KGdCr2O6 [P4/mmm], -4.5% biaxial strain in the (001) plane, other dimensions held / PBE / DOS within ~0.2 eV of EF: 0.557 states/eV per atom / spin polarisation in the vicinity of the Fermi level: 97.21 % / largest single-site spin moment (m_max): 6.794 Bohr magnetons / E_strain: 63.48 meV atom⁻¹ / ⟨σ∥⟩ (tension positive): -21.95 GPa
PbCd₃S₄ [R3m] / SevenNet-0 (machine-learned potential) (remark: without LO-TO splitting) / top zone-centre optical mode: 269 cm⁻¹
Sr₂CdReO₆ [Fm3̄m] / r2SCAN / magnetic moment per atom: 0.10 Bohr magnetons per atom
TiAlAs [Fdd2], +2.4% biaxial strain in the (001) plane / r2SCAN / a: 5.143 Å / lattice constant b: 9.041 Å / c-axis lattice parameter: 8.443 Å / mass per unit volume: 5.068 g cm⁻³ / mean NN distance: 2.687 Å / shortest bond length from Ti to its first coordination sphere: 2.683 Å
Ga₃B₃N₅As [Cm], uniaxial [100] strain of +0.8% / SevenNet-l3i5+D3(BJ) (machine-learned potential) / E_strain: 0.185 meV atom⁻¹ / uniaxial stress (tension positive): 0.662 GPa
IrCo2 [P3m1], -3% biaxial strain in the (0001) plane / PET-OMat-S (machine-learned potential) / E_strain: 33.55 meV atom⁻¹ / ⟨σ∥⟩ (tension positive): -15.93 GPa
ZrGeSi₄N₈ [R3m], biaxially strained by -1% in the (112̄0) plane / PBE / E_strain: 3.142 meV atom⁻¹ / ⟨σ∥⟩ (tension positive): -5.062 GPa
zinc-blende GaP [F4̄3m], biaxially strained by -2% in the (001) plane / r2SCAN+D4 / average volume per atom: 19.6 Å^3/atom; vs experimental value: unstrained GaP (F-43m): volume 20.24 Å³/atom (diffraction)
ordered Hf₀.₅Zr₀.₅Se₂ [C2/m] / PET-OMat-S (machine-learned potential) (remark: doubtful: it includes the strain energy of another functional's geometry) / formation enthalpy: -1.33 eV per atom
ZrSiO₄ [Cmmm] / PBE / calculated minimum vertical band gap: 1.488 eV
Ga₃PAs₂ [P3m1] / PET-OMAD-S (machine-learned potential) / isotropic shear modulus μ (Hill approximation): 38.57 GPa / E_Hill: 97.40 GPa / single-crystal elastic constant C11: 128.4 GPa / single-crystal elastic constant C12: 43.33 GPa / single-crystal elastic constant C13: 34.05 GPa / single-crystal elastic constant C33: 136.2 GPa
MgAg₂ [C2/c] / PET-OMAD-S (machine-learned potential) / E − E(C2/m): -61.91 meV atom⁻¹
Zr₂VCN₂ [P3̄m1], lattice parameters set to Ti₂VCN₂ values / PBE (remark: doubtful) / mean NN distance: 2.093 Å / average Zr-site bond length (6 nearest neighbors): 2.170 Å
WReO₆ [Cmmm] / PET-OMAD-S (machine-learned potential) (remark: without LO-TO splitting) / top zone-centre optical mode: 986 cm⁻¹
TaVN₂ [P3m1] / SevenNet-0 (machine-learned potential) (remark: without LO-TO splitting) / top zone-centre optical mode: 508 cm⁻¹
Al2NP [R3m] / PET-OMat-S (machine-learned potential) / formation enthalpy: -0.70 eV per atom
ordered ZnS₀.₅Se₀.₅ [Cm] / PBEsol / formation enthalpy: -0.73 eV per atom
CoFe [Pmm2], -3% biaxial strain in the (001) plane / MACE-MPA-0 (machine-learned potential) / E_strain: 27.93 meV atom⁻¹ / ⟨σ∥⟩ (tension positive): -13.63 GPa
Bi2As2SeTe2S3, sheet, on the lattice of Bi2Sb2SeTe2S3 / r2SCAN+rVV10 (remark: doubtful) / electron affinity (EA): 5.16 eV
Sc2InN3 [P-3m1] / HSEsol / calculated minimum vertical band gap: 3.336 eV
zinc-blende GaBi / PBEsol+D3(BJ) / B0: 47 GPa
Lu₂AuAlSe₅ [P3m1] / rev-vdW-DF2 / average volume per atom: 23.7 Å^3/atom
TiSnSe₄ [P3m1], biaxially strained by +2% in the (0001) plane / PBE+D3(BJ) / E_strain: 5.528 meV atom⁻¹ / ⟨σ∥⟩ (tension positive): 2.078 GPa
Rb₄PdPtC₄ [C2/m], sheared by +1.5% between the [010] and [100] axes / CHGNet 0.3.0 (machine-learned potential) / E_strain: 0.120 meV atom⁻¹ / shear component of the stress tensor: 0.097 GPa
HfSnS4 [Cmmm] / PBE / mass per unit volume: 5.035 g cm⁻³ / mean NN distance: 2.523 Å / a: 8.558 Å / lattice constant b: 8.712 Å / c-axis lattice parameter: 3.763 Å / average S-site bond length (3 nearest neighbors): 2.561 Å
zinc-blende SiC, +2% axial strain along [001] at fixed cross-section / PBEsol / E_strain: 5.000 meV atom⁻¹ / uniaxial stress (tension positive): 7.561 GPa
beta-Co / PBE (remark: doubtful) / average volume per atom: 10.3 Å^3/atom; vs experimental value: volume 11.13 Å³/atom (diffraction)
Y2Sc5GaN8 [C222] / HSE06 / calculated minimum vertical band gap: 1.372 eV
Mg2AsTe2 [P63/mmc] / TPSS / DOS within ~0.2 eV of EF: 0.728 states/eV per atom
CdCl₂ [R3̄m], biaxially strained by +2% in the (0001) plane / PBE+D3(BJ) (remark: without LO-TO splitting) / top zone-centre optical mode: 219 cm⁻¹
ordered In₀.₈Al₀.₂Sb [R3m] / PBE / mass per unit volume: 5.170 g cm⁻³ / mean NN distance: 2.815 Å / a: 4.634 Å / c-axis lattice parameter: 56.74 Å / average Sb-site bond length (4 nearest neighbors): 2.838 Å
K2ReF4Cl2 [P4/mmm] / SevenNet-l3i5 (machine-learned potential) (remark: without LO-TO splitting) / top zone-centre optical mode: 549 cm⁻¹